DFT results

LiZnF3 in Pm-3m, no. 221 by DFT-PBEsol → calculated density 3.440 g/cm3, average nearest-neighbor distance 2.148 Å, unit-cell edge length a 3.967 Å, average of the 12 shortest interatomic distances from the Li site 2.805 Å
zinc blende AlP in F-43m, no. 216, under an applied pressure of 6 GPa by PET-MAD-S 1.6 (machine-learned potential) → directionally averaged lattice thermal conductivity κ_L at 300 K 135.5 W/(m K), average κ_L at 300 K (isotopically pure) 135.5 W/(m K) [expt.: AlP (F-43m) at ambient pressure: thermal conductivity 0.9 W/(cm K) (300 K)]
TaP in P6_3/mmc, no. 194 by DFT-PBEsol → ρλ product along [001] 19.77 10⁻¹⁶ Ω m²
ZnTe, -1.5% biaxial strain parallel to (001) by PET-OMAD-S (machine-learned potential) → average volume per atom 27.6 Å3/atom [expt.: unstrained ZnTe (F-43m): volume 28.08 Å³/atom (diffraction)]
ZrSiC2 in R3m, no. 160, under an applied pressure of 20 GPa by DFT (r2SCAN) → ΔV/V -9.595 %
scheelite-type SrWO4 by PET-OMAD-S (machine-learned potential) (remark: without LO-TO splitting) → highest-frequency Γ mode without LO–TO splitting 906 cm⁻¹ [expt.: highest zone-centre phonon 921 cm⁻¹ (room-temperature Raman scattering)]
In2GaN3 in P-3m1, no. 164 by DFT-PBEsol → average volume per atom 11.5 Å3/atom
defect chalcopyrite ZnGa2S4 in I-4, no. 82 by DFT-PBEsol → lowest Γ-point phonon frequency excluding acoustic modes (imaginary reported as negative) 104.2 cm⁻¹, directionally averaged lattice thermal conductivity κ_L at 300 K 12.83 W/(m K), κ_lat ⊥ c at 300 K 11.46 W/(m K), c-axis phonon thermal conductivity κ_ph at T = 300 K 15.57 W/(m K), average κ_L at 300 K (isotopically pure) 13.23 W/(m K)
K5Na3O4 in P-43m, no. 215 by DFT-PBE (remark: doubtful) → m_h* (harmonic average over directions) 5.552 m_e
α-Pt2Si, under an applied pressure of 6 GPa by DFT (r2SCAN) → lowest Γ-point phonon frequency excluding acoustic modes (imaginary reported as negative) 146.4 cm⁻¹, basal-plane ρ_e-ph at 300 K 4.332 uOhm cm, phonon-limited resistivity along the c axis at 300 K 3.284 uOhm cm, electron-phonon coupling parameter 0.264, electronic mean free path ℓ at 300 K 38.68 nm [expt.: Pt2Si (I4/mmm): resistivity 35.2 μΩ cm (film, 295 K, four-point probe)]
zinc blende ZnS, under an applied pressure of 4.5 GPa by r²SCAN+D3(BJ) → average volume per atom 18.2 Å3/atom [expt.: ZnS (F-43m) at ambient pressure: volume 19.78 Å³/atom (diffraction)]
Al2PSb in P-4m2, no. 115, +1.2% strain applied along the [110] axis by DFT-PBEsol → mean strain normal to the load axis -0.399 %
Ag3Rh in Pm-3m, no. 221 by PET-OMAD-S (machine-learned potential) → average volume per atom 15.8 Å3/atom
quartz (SiO2) in P3_121, no. 152, +2% biaxial strain parallel to (0001), zero out-of-plane strain by HSE06@PBE → calculated band gap E_g 7.56 eV [expt.: unstrained SiO2 (quartz, P3121): band gap 9.0 eV (approximate)]
CoIr2Al3 in P-3m1, no. 164 by PET-OMAD-S (machine-learned potential) → average volume per atom 12.8 Å3/atom
TaC2 in P6/mmm, no. 191, same cell size and shape as TaB2 by revPBE → (ρλ)_ab 4.226 10⁻¹⁶ Ω m², ρλ product along [001] 4.682 10⁻¹⁶ Ω m²